{"formula": "NbCuZn2", "sg": "Cmmm, #65", "xc": "MACE-MPA-0 (machine-learned potential)", "cell volume per atom [Å^3/atom]": 14.6}
{"formula": "ZrSiC2", "sg": "P3m1, #156", "case": "P = 5 GPa", "xc": "revTPSS", "cell volume per atom [Å^3/atom]": 12.9}
{"formula": "Fr2AgBiBr6", "sg": "Fm-3m, #225", "xc": "DFT (PBEsol)", "cell volume per atom [Å^3/atom]": 35.2}
{"formula": "AcLuS3", "sg": "Cmcm, #63", "xc": "DFT (PBEsol)", "cell volume per atom [Å^3/atom]": 23.9}
{"formula": "chalcopyrite AgInSe2", "sg": "I-42d", "experimental value": "volume = 27.27 Å³/atom (diffraction)", "xc": "SOGGA", "cell volume per atom [Å^3/atom]": 27.0}
{"formula": "Ca5Mg", "sg": "P-6m2, #187", "xc": "rev-vdW-DF2", "cell volume per atom [Å^3/atom]": 39.4}
{"formula": "ZnHgTe2", "sg": "Pmn21", "case": "at 1 GPa", "xc": "DFT (PBEsol)", "cell volume per atom [Å^3/atom]": 30.3}
{"formula": "yttrium pyrogermanate (Y2Ge2O7)", "sg": "C2/m, #12", "case": "under biaxial strain of +2% in the (001) plane", "experimental value": "unstrained Y2Ge2O7 (P41212): volume = 13.02 Å³/atom (diffraction)", "xc": "CHGNet 0.3.0+D3(BJ) (machine-learned potential)", "cell volume per atom [Å^3/atom]": 14.5}